Crystal  Space group  System  Functional  Remark  Result  lab value
GePbCSn (11-20) surface  R3m, rhombohedral  4.1 Å film  PBE+D3(BJ)  -  electron affinity (EA) 4.11 eV  -
NbSb2O7F  Cmmm  -  PBEsol  doubtful  density of electronic states g(E) within roughly 0.4 eV on either side of the Fermi level 0.058 states/eV per atom  -
Hf3TiC4  Pmmm, orthorhombic  Ta(Ti) defect, 1 in 4  PBEsol  -  lattice parameter a 3.215 Å; b lattice parameter 4.551 Å; length of lattice vector c 6.430 Å; mean distance between the dopant and its 6 nearest neighbours 2.247 Å; relative variation of the volume per atom 0.371 %  -
MgHgZnTe3  P3m1, trigonal  -  PBEsol  -  lattice parameter a 4.486 Å; length of lattice vector c 10.97 Å  -
AlBN2  Pmc21, orthorhombic  Pb(Al) defect, 1 in 8  r²SCAN  -  theoretical maximum bandgap in the neighbourhood of the Fermi energy 2.015 eV; theoretical energy of the lowest unoccupied state relative to the highest occupied state 0.411 eV  -
Cs2PdHgI6  I4/mmm, tetragonal  -  PW91  -  CBM effective mass 0.33 m0  -
YTaC2 (10-10) surface  R-3m, rhombohedral  5.6 Å film  PET-OMAD-S (machine-learned potential)  -  specific surface energy 3.01 J/m²  -
WMo2Si6 (001) surface  C222, orthorhombic  6.6 Å film  revPBE  doubtful: it includes the strain energy of another functional's geometry  specific surface energy 1.93 J/m²  -
MnBi2Se4  P-1, triclinic  -  HSE06  not the ground state  largest on-site spin moment 4.421 μB  MnBi2Se4 (C2/m): ordered moment = 3.45 μB (single crystal, for Mn, 4.2 K, single-crystal neutron diffraction)
Nb  Im-3m  (110) surface, 9.4 Å film  PBE  -  density of electronic states g(E) within roughly 0.2 eV on either side of the Fermi level 1.337 states/eV per atom  -
MgZn2-type ZrRe2  -  -  PBE  -  heat of formation -0.37 eV atom⁻¹  -
YGaAlN3  Cm, monoclinic  -  SevenNet-0 (machine-learned potential)  -  Θ_D (elastic) 456.0 K  -
In2Hf2O7  C2/m, monoclinic  -  SevenNet-0 (machine-learned potential)  -  heat of formation -2.57 eV atom⁻¹  -
MgSn2O3 (010) surface  P21/m, monoclinic  4.0 Å film  HSE06@PBE  -  theoretical band gap 3.44 eV  -
Ag3In  C2/m  (100) surface, 5.0 Å film  optB88-vdW  doubtful  density of electronic states g(E) within roughly 0.2 eV on either side of the Fermi level 0.398 states/eV per atom  -
TiMo  Cmmm, orthorhombic  -  LDA  -  density of electronic states g(E) within roughly 0.2 eV on either side of the Fermi level 1.078 states/eV per atom; mean magnitude of the group velocity on the Fermi surface 4.963 10⁵ m/s  -
Sn3GeO8  Cmmm, orthorhombic  V(O)[0] defect (site 3 of 3), 24-atom cell, from the pure elements  MACE-MPA-0 (machine-learned potential)  -  energy of formation 3.91 eV  -
tetragonal strontium titanate  -  V(Sr)[0] defect, 40-atom cell, from the pure elements  PET-OMat-S (machine-learned potential)  -  energy of formation 8.04 eV  -
PtNiCuAl2 (11-20) surface  P3m1, trigonal  4.1 Å film  PBEsol  -  mean nearest-neighbour distance 2.406 Å; extent of the slab's atomic coordinates along the surface normal 2.353 Å; shortest interatomic distance 2.366 Å  -
cubic aluminum antimonide  -  Sb(Al)[0] defect, 32-atom cell, Al-rich  SevenNet-l3i5 (machine-learned potential)  -  energy of formation 1.81 eV  -
AlIn2GaTe4  I222  -  HSE03  doubtful: the step to a band edge, which was taken from another method's bands, may not hold here  theoretical band gap 0.00 eV  -
TiHfO4  F-43m, cubic  Er(Hf) defect, 1 in 4  PBEsol  -  lattice parameter a 8.706 Å; mean distance between the dopant and its 4 nearest neighbours 2.042 Å; relative variation of the volume per atom 2.248 %  -
TiSiO4 (titanium orthosilicate)  Cmmm, orthorhombic  -  SevenNet-l3i5 (machine-learned potential)  -  mean atomic volume 9.3 A^3/atom  -
In3GaSe3S  P3m1, trigonal  Te(S) defect, 1 in 4  SevenNet-l3i5+D3(BJ) (machine-learned potential)  -  substitutional energy 0.79 eV  -